Computed values

Crystal	Space group	Case	Method	Remark	Calculated energy band gap [eV]	lab value
BiAlSe3	No. 161	-	r2SCAN	-	1.25	-
CuTiO2	No. 166	+4.5% biaxial strain in the (0001) plane	WC	-	0.00	-
AlInAs2	No. 123	-	PW91	-	0.00	-
YIn3N4	No. 65	-	HSE06	-	0.55	-
Fe2Co3Ni3	No. 115	-	revPBE	-	0.00	-
Sc2InN3	No. 164	-	GW (G₀W₀@PBEsol)	-	2.10	-
LiKTa2O6	No. 146	-	r2SCAN	-	3.14	-
wurtzite GaAs	-	+0.75% uniaxial strain along [0001]	GW (G₀W₀@PBE)	-	1.09	unstrained GaAs (sphalerite, F-43m): band gap 1.43 eV (at Γ)
Al4AsSb3	Cm	+1.5% biaxial strain in the (010) plane	PBE	-	0.61	-
WS2	No. 194	at 3 GPa	PBEsol	-	0.75	WS2 (2H, P63/mmc) at ambient pressure: band gap 1.35 eV (bulk)
ZrHfO4	No. 115	-	PBE0@PBE	-	7.00	-
ZrWS2	No. 25	-1% uniaxial strain along [010]	RPBE	-	0.00	-
SnPtS2Se2	-	sheet, +2.4% biaxial strain in its plane	HSEsol	-	1.82	-
4H-Ge	-	+1% biaxial strain in the (0001) plane	HSE06	doubtful: the step to a band edge, which was taken from another method's bands, may not hold here	0.16	-
BN	No. 187	started as P-6m2	HSE06	-	5.70	optical gap 6.04 eV (deep-UV cryogenic micro-photoluminescence of the exciton)
Cd2GeSiO6	R3	-	HSE06@PBE	-	3.67	-